## rhombohedral InAlO3 [R3c, No. 161], under biaxial strain of -3% in the (10-10) plane
HSEsol results
calculated band gap: 4.09 eV

## orthorhombic Ni2Cu3 [Immm, No. 71], under biaxial strain of +1% in the (100) plane
AM05 results
calculated band gap: 0.00 eV

## Fe2Co5Ni3 [P3m1], on the lattice of Ru2Co5Ni3
r2SCAN meta-GGA results
calculated band gap: 0.00 eV

## Li3CeSb2 [P-3m1]
HSE06 hybrid DFT results
calculated band gap: 0.25 eV

## trigonal RuAg2Cu3 [P3m1, No. 156]
MS-PBEl results
calculated band gap: 0.00 eV

## ilmenite-type ZnSnO3 [R-3, No. 148], under 10 GPa pressure
QSGW results
calculated band gap: 4.91 eV
lab value: ZnSnO3 (R-3) at ambient pressure: optical gap = 3.7 eV (at an unstated temperature, by optical absorption)

## delafossite YCuO2 [R-3m], +1.2% biaxial strain in the (10-10) plane
DFT (PBEsol) results
calculated band gap: 2.59 eV
lab value: unstrained YCuO2 (phase not stated): optical gap = 3.5 eV

## trigonal NbW3Se5Te3 [P3m1, No. 156], uniaxial strain ε = +1.5% along [0001]
DFT-LDA results
calculated band gap: 0.00 eV

## monoclinic C4H4Cl2HgN2O [P2_1/c, No. 14], under 3 GPa pressure
DFT-LDA results
calculated band gap: 2.63 eV

## cubic Mg2FeH6 [Fm-3m, No. 225], +4.5% shear, axes [110] and [001]
GW (G₀W₀@PBE) results
calculated band gap: 2.95 eV

## hexagonal TiS [P-6m2, No. 187], under 4 GPa pressure
vdW-DF3-opt2 results
calculated band gap: 0.00 eV

## tetragonal RuRhNi3Al5 [P4mm, No. 99]
DFT (PBEsol) results
calculated band gap: 0.00 eV

## tetragonal TiO2 [I4_1/a, No. 88], using the NbO2 cell parameters
r2SCAN meta-GGA results
calculated band gap: 2.62 eV
lab value: unstrained TiO2 (phase not stated): band gap = 3.0 eV (298 K)

## hexagonal ScIrNiGa [P6_3mc, No. 186]
HSE06 hybrid DFT results
calculated band gap: 0.00 eV

## orthorhombic YScInN3 [Imm2, No. 44], +1.5% strain along [001], no Poisson relaxation
DFT (PBEsol) results
calculated band gap: 1.06 eV

## hexagonal Ga2AlB3N6 [P-62m, No. 189]
rev-vdW-DF2 results
calculated band gap: 1.79 eV

## orthorhombic PdRu5Ge3 [Amm2, No. 38]
r2SCAN meta-GGA results
calculated band gap: 0.00 eV

## cubic Xe [Fm-3m, No. 225]
DD-RSH-CAM results
calculated band gap: 10.31 eV
lab value: Xe (solid, Fm-3m): band gap = 9.33 eV

## rhombohedral Lu2Te3 [R-3m, No. 166]
HSE06+D3(BJ) results
calculated band gap: 1.56 eV

## rhombohedral Al5B2P2As5 [R3m, No. 160], under biaxial strain of +3% in the (0001) plane
r2SCAN meta-GGA results
calculated band gap: 0.50 eV

## NiAuSn2 [P21/m]
HSE06 hybrid DFT results
calculated band gap: 0.00 eV

## FeNi3S4 [P-43m]
HSEsol results
remark: doubtful
calculated band gap: 0.00 eV

## trigonal ordered Zr0.5Ti0.5SeTe [P3m1, No. 156], under 4.5 GPa pressure
rev-vdW-DF2 results
calculated band gap: 0.00 eV

## monoclinic HfSn3O8 [P2, No. 3]
PBE0@PBE results
calculated band gap: 4.80 eV

## trigonal TiPt2S3Se3 [P3m1, No. 156], under biaxial strain of +1.6% in the (0001) plane
DFT-LDA results
remark: doubtful: the gap is so narrow that the bands may be crossed or inverted
calculated band gap: 0.12 eV

## FeB-type MnB, uniaxial strain ε = -1.5% along [010]
r2SCAN meta-GGA results
calculated band gap: 0.00 eV
lab value: unstrained MnB (Pnma): band gap = 0 eV (a metal, no gap)

## cubic CoPTe [P2_13, No. 198]
MGGAC results
calculated band gap: 0.90 eV

## orthorhombic Mg3HfTi2Pt6 [Cmmm, No. 65]
AM05 results
calculated band gap: 0.00 eV

## triclinic NaSO4 [P-1, No. 2]
HSE06 hybrid DFT results
calculated band gap: 6.70 eV

## orthorhombic MnAu5 [Pmmn, No. 59], under biaxial strain of +2.4% in the (100) plane
PBEsol+DMFT results
calculated band gap: 0.00 eV

## B2 VRu, uniaxial strain ε = +1.2% along [111]
AM05 results
calculated band gap: 0.00 eV
lab value: unstrained VRu (CsCl type, Pm-3m): band gap = 0 eV (a metal, no gap)

## tetragonal V2CoNiSi2 [P-4m2, No. 115], under biaxial strain of -0.5% in the (001) plane
DFT (PBEsol) results
calculated band gap: 0.00 eV